* triclinic LaTiSbO6 in P-1: HSEsol computed least direct gap 4.64 eV, density 5.63 g/cm³
* Th2CdZnAs2N2 in R3m, (11-20) surface, against: TiO2: r2SCAN+rVV10 (remark: a learned potential puts a cut that couldn't be used 0.36 J/m² lower) semilocal ionisation energy 3.95 eV, semilocal electron affinity 3.15 eV
* orthorhombic Pt3Cu6Ge in Cmmm: r2SCAN+rVV10 bulk modulus 196 GPa
* GaAl3Te5 in R32: r²SCAN electronic permittivity by r2SCAN 8.65
* monoclinic Bi3ScS6 in P21/c: r2SCAN+rVV10 density 5.96 g/cm³, energy above competing phases 41 meV/atom, cohesive energy 3.88 eV/atom
* triclinic Ni8Cu3ZnGa2Ge5 in P1: r²SCAN volume 13.1 Å³/atom
* tetragonal La5LuSi12N22 in P4nc: an estimate of Ce³⁺'s light (PBEsol ΔSCF and a learned potential's force constants, scaled to measurement) estimated energy of Ce³⁺'s 5d-4f emission 2.34 eV
* Na3NiHfV3O12 in Ia-3: r²SCAN overpotential of oxygen evolution 1.06 V, free energy of the step from OH to O 2.29 eV, free energy of adsorbed OH 0.74 eV, distance from 1.6 eV of the free energy of the step from OH to O 0.69 eV